Calculated properties

Pt2Pd3 (I4/mmm) by SevenNet-l3i5 (machine-learned potential) → formation energy 0.0 eV per atom
CaY2S3O (Cm) by HSE06 hybrid DFT → formation energy -2.6 eV per atom
defect chalcopyrite CdAl2Te4 (I-4) by PET-OMat-S (machine-learned potential) → formation energy -0.5 eV per atom
BaCaMgTe3 (Cmcm) by optB88-vdW (remark: doubtful: it includes the strain energy of another functional's geometry) → formation energy -1.5 eV per atom
In4PN3 (Cm) by HSE06 hybrid DFT → formation energy 0.1 eV per atom
YSc3Al4Si4 (Cm) by r2SCAN+rVV10 (remark: doubtful: it includes the strain energy of another functional's geometry) → formation energy -0.6 eV per atom
MgHg2Zn4O7 (R3m) by SOGGA (remark: doubtful: it includes the strain energy of another functional's geometry) → formation energy -1.2 eV per atom
Cu2GaFeTe4 (I-4) by WC (remark: doubtful: it includes the strain energy of another functional's geometry) → formation energy 0.1 eV per atom
PdCu (R-3m) by HSE06 hybrid DFT (remark: doubtful: it includes the strain energy of another functional's geometry) → formation energy -0.2 eV per atom; vs expt.: PdCu (Pm-3m): formation enthalpy -25.3 kJ/mol
OsGaTl (I4mm) by DFT (PBEsol) → formation energy 0.4 eV per atom
chalcopyrite MgSiAs2 by DFT-LDA → formation energy -0.3 eV per atom
Mo2N (Pmmn) by DFT (PBEsol) → formation energy -0.4 eV per atom; vs expt.: Mo2N (phase not stated): formation enthalpy -19.5 kcal/mol (298.15 K, combustion calorimetry)
Ag4RhCu (I422) by MACE-MPA-0 (machine-learned potential) → formation energy 0.2 eV per atom
Fe2CoGa (F-43m) by SevenNet-l3i5 (machine-learned potential) → formation energy -0.2 eV per atom
MgGdPtGe2 (I-4m2) by r2SCAN meta-GGA → formation energy -0.8 eV per atom
Mg2PbSiP4 (I-4) by rVV10 (remark: doubtful: it includes the strain energy of another functional's geometry) → formation energy -0.3 eV per atom
Nb5Ru (Cmmm) by RPA@r2SCAN → formation energy -0.2 eV per atom
AsCrF6 (R-3) by r2SCAN meta-GGA → formation energy -2.5 eV per atom
ZrTaAlC (Cm) by HSE06 hybrid DFT → formation energy -0.7 eV per atom
BaSrNi2Si2 (Imma) by MACE-MPA-0 (machine-learned potential) (remark: doubtful: it relaxed to a cell whose proportions differ from the given one's by over 8%) → formation energy -0.5 eV per atom
Mg2Rh2P (P4/mbm) by DFT (PBEsol) → formation energy -0.6 eV per atom
RbKAlF5 (Pmmm) by DFT (PBEsol) → formation energy -3.3 eV per atom
CoAu5 (Cmmm) by DFT (PBEsol) (remark: not the ground state) → formation energy 0.1 eV per atom
ZnAlSbS (R3m) by DFT-LDA (remark: doubtful: it includes the strain energy of another functional's geometry) → formation energy -0.4 eV per atom
Hf2Ti3MoN6 (P-3m1) by BEEF-vdW → formation energy -1.4 eV per atom
AuAgIn2 (Pm) by DFT-LDA → formation energy -0.1 eV per atom
V3Re2WP6 (P-31m) by DFT (PBEsol) → formation energy -0.7 eV per atom
Al2InP3 (P6_322) by HSE06 hybrid DFT → formation energy -0.2 eV per atom
Sr2AuSb (Amm2) by GAM (remark: doubtful: it relaxed to a cell whose proportions differ from the given one's by over 8%) → formation energy -0.5 eV per atom
V2Ni4AlGa5 (I4/mmm) by r2SCAN meta-GGA → formation energy -0.4 eV per atom
BaCaZn2Ge2 (Imm2) by r2SCAN meta-GGA → formation energy -0.6 eV per atom
Sc3AuGa3Si2 (P-62m) by PET-OMat-S (machine-learned potential) → formation energy -0.6 eV per atom